Zn$_3$GeSe$_4$, two-dimensional crystal / LDA / formation energy: 0.0 eV per atom
orthorhombic VScSi$_2$ in Pmc2$_1$, +4.5% uniaxial deformation along [001] / r2SCAN / computed band gap: 0.0 eV
orthorhombic HfSiO$_4$ in Cmmm / r2SCAN+D3(BJ)-ATM / B$_0$: 269 GPa
Rh3Cu in Pmmm, on the lattice of Pt3Cu / PBE / nearest-neighbor distance averaged over all atoms: 2.736 Å / ⟨d⟩ from the Rh site to its 12 NNs: 2.757 Å
HfSSe in P-3m1, P-3m1 order with 12% unlike pairs / PBE+D3(BJ) / cell volume per atom: 23 Å³/atom
monoclinic InSe, at 1.5 gigapascals / PET-OMat-S+D3(BJ) (machine-learned potential) (remark: doubtful) / frequency of the lowest Γ-point optical mode (negative values denote imaginary frequencies): 19.18 cm⁻¹
rhombohedral BiLiO$_3$ in R$\bar{3}$c / SevenNet-l3i5 (machine-learned potential) / arithmetic mean of the Voigt and Reuss shear moduli: 54.07 GPa / E$_{VRH}$: 136.5 GPa / elastic constant C$_{11}$: 174.9 GPa / elastic constant C$_{12}$: 64.81 GPa / elastic constant C$_{13}$: 64.09 GPa / elastic constant C$_{33}$: 133.8 GPa
tetragonal perovskite TiBaO$_3$ / rSCAN / computed band gap: 2.2 eV [experiment: band gap = 3.3 eV (perovskite, approximate)]
HfNiGe2 in Pmn21, -1.2% uniaxial strain along [001] / SevenNet-0 (machine-learned potential) / cell volume per atom: 16 Å³/atom
W3MoS4Se4 in P3m1, -1% biaxial strain in the (0001) plane / PET-OMat-S+D3(BJ) (machine-learned potential) / cell volume per atom: 18 Å³/atom
tetragonal CuMn$_3$As$_2$ in P4mm / PBEsol / a: 3.659 Å / lattice parameter c: 5.950 Å / ρ: 7.883 g cm⁻³ / nearest-neighbor distance averaged over all atoms: 2.409 Å / minimum distance from As to its nearest neighbors: 2.398 Å / maximum distance from As to its first-shell neighbors: 2.618 Å
tetragonal NbTaHfN$_3$ in I4mm / PET-OMat-S (machine-learned potential) (remark: without LO-TO splitting) / highest phonon wavenumber at q = 0 (without LO–TO splitting): 595 cm⁻¹
MgZnSn2O6 in R3 / r2SCAN+rVV10 / hole effective mass (harmonic mean over directions): 2.050 m₀ / arithmetic mean of the Voigt and Reuss shear moduli: 71.35 GPa / E$_{VRH}$: 187.7 GPa / elastic constant C$_{11}$: 314.9 GPa / elastic constant C$_{12}$: 146.7 GPa
tetragonal NiCo$_2$Si$_6$ in I4/mmm, -2% uniaxial deformation along [100] / PBE (remark: without LO-TO splitting) / highest phonon wavenumber at q = 0 (without LO–TO splitting): 392 cm⁻¹
wurtzite CdTe in P6$_3$mc, +3% isotropic strain within the (0001) plane / PBE / a: 4.816 Å / lattice parameter c: 7.505 Å / ρ: 5.288 g cm⁻³ / nearest-neighbor distance averaged over all atoms: 2.879 Å / minimum distance from Cd to its nearest neighbors: 2.879 Å / maximum distance from Cd to its first-shell neighbors: 2.914 Å [experiment: unstrained CdTe (P63mc): a = 4.57, c = 7.47 Å; unstrained CdTe (wurtzite, P63mc): density = 5.9 g/cm³ (300 K)]
orthorhombic WNbTaC$_3$ in Imm2 / PBEsol / cell volume per atom: 11 Å³/atom
cubic PtSe in Fm$\bar{3}$m / HSE03 / computed band gap: 0.0 eV
orthorhombic Ni$_4$CoSi$_{10}$ in Immm, +2% isotropic strain within the (010) plane / PBEsol / maximum distance from Si to its first-shell neighbors: 2.715 Å / lattice strain Δd/d$_0$ of the (010) planes: -2.422 %
GeSn2N4 in P21/m, +5.4% shear strain between [100] and [010] / MACE-MPA-0 (machine-learned potential) / frequency of the lowest Γ-point optical mode (negative values denote imaginary frequencies): 67.66 cm⁻¹
Mn5Si3-type Zr$_5$Si$_3$ in P6$_3$/mcm / vdW-DF-C09 / D(E) averaged from about 0.4 eV below to about 0.4 eV above E$_F$: 0.532 states/eV per atom
chalcopyrite MgSiN2 in I-42d, -0.8% uniaxial strain along [001] / PBEsol / cell volume per atom: 11 Å³/atom
trigonal GaInAs$_2$ in P3m1 / PBE+D3 (remark: doubtful: it includes the strain energy of another functional's geometry) / formation energy: -0.3 eV per atom
tetragonal RuTa / PBEsol / cell volume per atom: 15 Å³/atom [experiment: volume = 15.79 Å³/atom (diffraction)]
CuPt-ordered Ga$_2$PAs in R3m / PET-MAD-S 1.6 (machine-learned potential) / frequency of the lowest Γ-point optical mode (negative values denote imaginary frequencies): 71.11 cm⁻¹
Ti3Hf2C2N3 in Cm / SevenNet-0 (machine-learned potential) / formation energy: -1.5 eV per atom
orthorhombic Cu$_5$CoPdMn in Pmm2 / PBE / D(E) averaged from about 0.2 eV below to about 0.2 eV above E$_F$: 0.617 states/eV per atom / spin polarization around the Fermi energy: -32.96 % / maximum local spin moment: 3.196 μ_B
orthorhombic W$_3$NbSe$_8$ in Imm2, -1% isotropic strain within the (010) plane / GFN1-xTB (tight binding) / D(E) averaged from about 0.4 eV below to about 0.4 eV above E$_F$: 0.310 states/eV per atom / strain-induced change in total energy: 2.072 meV atom⁻¹ / mean biaxial stress (tension positive): -1.799 GPa
monoclinic PbAg$_4$SrO$_4$ in C2, -3% isotropic strain within the (010) plane / LDA / computed band gap: 1.7 eV
NbSSe, two-dimensional crystal / r2SCAN (remark: doubtful) / workfunction: 6.0 eV
Mo4SSe7 in Pm, +1.5% biaxial strain in the (001) plane, other dimensions held / GFN1-xTB (tight binding) (remark: doubtful: it relaxed to a cell whose proportions differ from the given one's by over 8%) / m$_e$*: 0.94 m₀
orthorhombic NbZr$_2$HfO$_8$ in Pmm2, +1% isotropic strain within the (001) plane / PBEsol / maximum distance from Hf to its first-shell neighbors: 2.073 Å / lattice strain Δd/d$_0$ of the (001) planes: -0.436 %
trigonal Mg$_4$SeTe$_3$ in P3m1, -1.5% biaxial strain in (0001), no Poisson relaxation / PET-MAD-S 1.6 (machine-learned potential) / strain-induced change in total energy: 3.915 meV atom⁻¹ / mean biaxial stress (tension positive): -1.366 GPa